Formula	Symmetry	Case	Theory	Mean atomic volume [Å³/atom]	experiment
SrZn$_{2}$Ge$_{2}$	P$\bar{3}$m1, no. 164	-	r2SCAN meta-GGA	22.7	-
wurtzite CdS	P63mc	-2% uniaxial strain along [0001]	MACE-MPA-0 (machine-learned potential)	26.1	unstrained CdS (P63mc): volume 25.12 Å³/atom (diffraction)
NbWSe4	P2/m	-	GFN1-xTB (tight binding)	17.6	-
LuRu$_{3}$B$_{2}$	P6/mmm, no. 191	-	r2SCAN+SOC	12.8	volume 12.88 Å³/atom (diffraction)
BaCa$_{3}$MgTe$_{5}$	Cm, no. 8	-	DFT (PBEsol)	32.1	-
Cu2GeSiAs4	I-42m	-	BEEF-vdW	21.8	-
CsZn₂BO₃Cl₂	R32	-	r2SCAN+D3(BJ)	22.8	-
MoSiGe	P3212	-	HISS	13.8	-
TiZn5	P2/m	-	HISS	14.8	-
TiAu4	I4/m	-	DFT (PBEsol)	16.5	-
molybdenum diphosphide (MoP$_{2}$)	C2/m, no. 12	at a pressure of 3 GPa	DFT (PBEsol)	14.1	-
NaAgSe	P63/mmc	-	HSE06 hybrid DFT	22.8	-
YLuRu$_{4}$Ge$_{2}$Si$_{2}$	Amm2, no. 38	-	DFT (PBEsol)	16.6	-
Mg4Rh3Ni	R-3m	-	HSEsol	14.1	-
BeTe	P42/mnm	-	r2SCAN meta-GGA	23.8	-
MgAgZn	I4mm, no. 107	-	DFT-LDA	15.8	-
WV$_{3}$C$_{4}$	Pmm2, no. 25	-	TM	9.5	-
Al$_{6}$P$_{2}$As$_{3}$Sb	Pmm2, no. 25	-	PET-OMAD-S+D3(BJ) (machine-learned potential)	22.3	-
strontium superoxide (SrO$_{4}$)	C2/c, no. 15	-	HSE06 hybrid DFT	12.8	-
ordered K$_{0.5}$Na$_{0.5}$TaO$_{3}$	Fm$\bar{3}$m, no. 225	(001) biaxial strain, ε = -4.5%	DFT (PBEsol)	11.6	-
ordered YTe$_{0.5}$Se$_{0.5}$	R3m, no. 160	+0.75% strain applied along the [11$\bar{2}$0] axis	DFT (PBEsol)	25.6	-
SrPtO$_{3}$	Imma, no. 74	(100) biaxial strain, ε = -1%	r2SCAN meta-GGA	12.4	-
ordered Ta$_{0.5}$Nb$_{0.5}$CoSi	P$\bar{4}$m2, no. 115	(001) biaxial strain, ε = +1.5%	WC	14.8	-
Rb4TeSeS4	Cm	-	optB88-vdW	31.7	-
TaRh$_{2}$B$_{4}$	Immm, no. 71	-0.75% strain applied along the [001] axis	DFT (PBEsol)	9.3	-
SrW$_{2}$Si$_{2}$C	P4/mmm, no. 123	-	rVV10	17.0	-
Mg$_{2}$Sc$_{6}$O	Fm$\bar{3}$m, no. 225	-	r2SCAN meta-GGA	20.9	-
Ag$_{4}$Si	Im$\bar{3}$m, no. 229	-	DFT-LDA	18.6	-
AgInTe2	I-42d	at 1 GPa	HISS	33.0	AgInTe2 (I-42d) at ambient pressure: volume 33.02 Å³/atom (diffraction)
Ta$_{5}$Mo	C2/m, no. 12	-	DFT (PBEsol)	17.2	-
CaCu$_{2}$SiS$_{4}$	I$\bar{4}$2m, no. 121	+1.6% strain applied along the [100] axis	DFT (PBEsol)	19.1	-
ordered CaMg$_{2}$Te$_{1.5}$S$_{1.5}$	C2/m, no. 12	-	GAM	25.7	-